{"compound": "Pr5InAs4", "space_group": "Cmcm", "method": "r2SCAN+rVV10", "B0 [GPa]": 70}
{"compound": "Nb₂O₅", "space_group": "C2/m, no. 12", "experiment": "Nb2O5 (amorphous): band gap 3.4 eV", "method": "HSE06", "calculated band gap [eV]": 4.08}
{"compound": "LiMgGa₃SiTe₂Se₆", "space_group": "P1, no. 1", "method": "r2SCAN+rVV10", "G-modulus [GPa]": 19, "elastic modulus [GPa]": 48}
{"compound": "X2 phase Y₂SiO₅", "experiment": "volume 13.32 Å³/atom (diffraction)", "method": "HSE06", "volume [Å3/atom]": 13.4}
{"compound": "Li₂CuZn(111)", "space_group": "Fm3̄m, no. 225", "method": "r2SCAN", "work function φ [eV]": 3.31}
{"compound": "V2W10N13", "space_group": "P4/mbm", "method": "r2SCAN", "G-modulus [GPa]": 218, "elastic modulus [GPa]": 539}
{"compound": "La₄O₅(O₂)", "space_group": "Iba2, no. 45", "method": "r2SCAN", "E_f [eV/atom]": -3.32}
{"compound": "In₂HfBr₆", "space_group": "Fm3̄m, no. 225", "method": "r2SCAN", "E_f [eV/atom]": -1.25}
{"compound": "LiNbO3-type ZnTiO3", "space_group": "R3c", "method": "r2SCAN", "G-modulus [GPa]": 79, "elastic modulus [GPa]": 208}
{"compound": "NdAlO3", "space_group": "R-3c", "method": "r2SCAN", "G-modulus [GPa]": 130, "elastic modulus [GPa]": 322}
{"compound": "Ba2CuMgO2TeF", "space_group": "P4/nmm", "method": "HSE06+D3", "calculated band gap [eV]": 2.11}
{"compound": "Pd₁₉Tl₅", "space_group": "Pmm2, no. 25", "method": "r2SCAN", "G-modulus [GPa]": 37, "elastic modulus [GPa]": 103}
{"compound": "TmAgSe₂", "space_group": "P4̄2₁m, no. 113", "method": "r2SCAN", "E_f [eV/atom]": -1.42}
{"compound": "SrNd₂Co₂ThO₈", "space_group": "P4/mmm, no. 123", "method": "HSE06", "calculated density [g cm⁻³]": 7.30, "energy above the lowest-energy combination of other phases [meV atom⁻¹]": 41}
{"compound": "Zr₃As₂", "space_group": "Pnma, no. 62", "method": "r2SCAN", "G-modulus [GPa]": 67, "elastic modulus [GPa]": 173}
{"compound": "ordered GeTe₀.₅Se₀.₅(100)", "space_group": "C2/m, no. 12", "method": "r2SCAN+rVV10", "work function φ [eV]": 4.22}
{"compound": "Sc₃Hf₅N₈(011̄2)", "space_group": "R3̄m, no. 166", "method": "the study of adsorption in HSE06 (starting from r2SCAN's structures)", "remark": "on one of two sides that nearly tie", "hydrogen adsorption energy calculated with the HSE06 hybrid functional [eV]": -0.60}
{"compound": "LaAg2GaSe4", "space_group": "I222", "method": "HSE06", "E_f [eV/atom]": -0.98}
{"compound": "LiAlTa2WO10", "space_group": "P-421m", "method": "r2SCAN", "⟨γ⟩_Wulff [J m⁻²]": 0.60, "Wulff area ratio A_{hkl}/A_total for the dominant form [%]": 58, "equilibrium morphology flatness": 2.66, "elongation of the Wulff shape": 1, "sphericity (Wulff construction)": 0.76, "formation energy at a particle size of 5 nm [eV/atom]": -2.802}
{"compound": "Li₂Mg₂HfO₅", "space_group": "C2/m, no. 12", "system": "neutral V_{O}", "method": "r2SCAN", "total magnetic moment change ΔM upon vacancy formation [μB]": 0.00}
{"compound": "LuV₆S₈", "space_group": "P2/m, no. 10", "method": "r2SCAN", "E_f [eV/atom]": -1.45}
{"compound": "ZrP2", "space_group": "C2/m", "method": "r2SCAN", "G-modulus [GPa]": 65, "elastic modulus [GPa]": 161}
{"compound": "Cu2Ga2Te3S", "space_group": "C2", "method": "HSE06", "calculated band gap [eV]": 1.48}
{"compound": "CaTe₂O₅", "space_group": "P4₂/nbc, no. 133", "method": "r2SCAN", "net magnetization [Bohr magnetons per atom]": 0.00}